First-principles data

Calculations on TiMnCuAs (I4$_{1}$/amd, #141) with DFT-PBE yield a lattice parameter along the a axis of 3.686 angstrom and a cell length c of 33.62 angstrom. With DFT-PBE, we obtain for ordered W$_{0.5}$Mo$_{0.5}$O$_{3}$ (Cmmm, #65) a lattice parameter along the a axis of 7.436 angstrom, a unit-cell parameter b of 12.88 angstrom, a cell length c of 7.643 angstrom, a theoretical density of 5.114 g/cm^3 and a mean nearest-neighbour distance of 1.911 angstrom. Calculations on HfAgGa$_{2}$ (P4/mmm, #123) (-1.5% (001) biaxial strain) with DFT-r2SCAN yield a lattice parameter along the a axis of 4.113 angstrom, a cell length c of 3.974 angstrom, a theoretical density of 10.52 g/cm^3, a mean nearest-neighbour distance of 2.860 angstrom, a shortest Hf–neighbor distance in the first coordination shell of 2.860 angstrom and a largest Hf–ligand distance in the first coordination shell of 2.908 angstrom. Calculations on TaSiAs (P4/nmm, #129) with DFT-PBE yield a lattice parameter along the a axis of 3.513 angstrom, a cell length c of 7.928 angstrom, a theoretical density of 9.636 g/cm^3 and a mean nearest-neighbour distance of 2.620 angstrom. As measured, it has a = 3.499, c = 7.857 Å (diffraction). With DFT-r2SCAN, we obtain for RbPbI$_{2}$Br (Pmmm, #47) (at a pressure of 6 GPa) a lattice parameter along the a axis of 3.992 angstrom, a unit-cell parameter b of 5.512 angstrom, a cell length c of 8.151 angstrom, a theoretical density of 5.800 g/cm^3, a mean nearest-neighbour distance of 3.104 angstrom and a shortest Pb–neighbor distance in the first coordination shell of 2.756 angstrom. With DFT-PBE, we obtain for B2NP (R3m) (+1% biaxial strain in the (0001) plane) a lattice parameter along the a axis of 2.943 angstrom, a cell length c of 14.44 angstrom, a theoretical density of 3.063 g/cm^3, a mean nearest-neighbour distance of 1.701 angstrom, a shortest P–neighbor distance in the first coordination shell of 1.865 angstrom and a largest P–ligand distance in the first coordination shell of 1.962 angstrom. Calculations on CaZn3Mn4O12 (Im-3) with PBE+U yield a lattice parameter along the a axis of 7.387 angstrom. Calculations on a freestanding sheet of PdTa$_{2}$Se$_{5}$ with DFT-PBEsol yield a lattice parameter along the a axis of 3.477 angstrom, a unit-cell parameter b of 15.70 angstrom, a mean nearest-neighbour distance of 2.535 angstrom and a height difference Δz between the highest and lowest atoms of 4.780 angstrom. Calculations on CFe₂SiTb (Cmcm, #63) with DFT-PBE yield a lattice parameter along the a axis of 3.766 angstrom, a unit-cell parameter b of 10.41 angstrom and a cell length c of 6.768 angstrom. Calculations on HoFeGa3 (P4/mmm) with DFT-PBE yield a lattice parameter along the a axis of 6.348 angstrom and a cell length c of 6.316 angstrom. With PBE+U, we obtain for KMnW2O8 (P-1) a lattice parameter along the a axis of 5.427 angstrom, a unit-cell parameter b of 5.531 angstrom and a cell length c of 7.890 angstrom. Calculations on FeCoPdNi (Pmmm, #47) with DFT-PBEsol yield a lattice parameter along the a axis of 3.561 angstrom, a unit-cell parameter b of 3.582 angstrom, a cell length c of 3.693 angstrom, a theoretical density of 9.866 g/cm^3 and a mean nearest-neighbour distance of 2.525 angstrom. Calculations on WMo$_{2}$N$_{3}$ (P-6m2, #187) (-1% (11-20) biaxial strain) with DFT-r2SCAN yield a lattice parameter along the a axis of 2.833 angstrom, a cell length c of 16.98 angstrom, a theoretical density of 11.66 g/cm^3, a mean nearest-neighbour distance of 2.157 angstrom, a shortest Mo–neighbor distance in the first coordination shell of 2.153 angstrom and a largest Mo–ligand distance in the first coordination shell of 2.189 angstrom. With DFT-PBE, we obtain for GaAl$_{2}$PAs$_{2}$ (P3m1, #156) (uniaxially strained by +1.5% along [0001]) a lattice parameter along the a axis of 3.989 angstrom, a cell length c of 9.954 angstrom, a theoretical density of 3.686 g/cm^3, a mean nearest-neighbour distance of 2.442 angstrom, a shortest As–neighbor distance in the first coordination shell of 2.465 angstrom and a largest As–ligand distance in the first coordination shell of 2.506 angstrom. With DFT-PBEsol, we obtain for ordered Ga$_{0.375}$Al$_{0.625}$N (Cm, #8) (-1.5% (001) biaxial strain) a lattice parameter along the a axis of 20.68 angstrom, a unit-cell parameter b of 3.092 angstrom, a cell length c of 5.475 angstrom, a theoretical density of 4.472 g/cm^3, a mean nearest-neighbour distance of 1.890 angstrom and a shortest Al–neighbor distance in the first coordination shell of 1.878 angstrom. Calculations on defect chalcopyrite ZnIn$_{2}$Te$_{4}$ (+1% (001) biaxial strain) with DFT (LDA) yield a lattice parameter along the a axis of 6.100 angstrom, a cell length c of 12.05 angstrom, a theoretical density of 5.967 g/cm^3, a mean nearest-neighbour distance of 2.675 angstrom, a shortest Zn–neighbor distance in the first coordination shell of 2.629 angstrom and a largest Zn–ligand distance in the first coordination shell of 2.629 angstrom. Experimentally, unstrained ZnIn2Te4 (defect chalcopyrite, I-4) has a = 6.122, c = 12.24 Å (298 K) and a density of 5.83 g/cm³.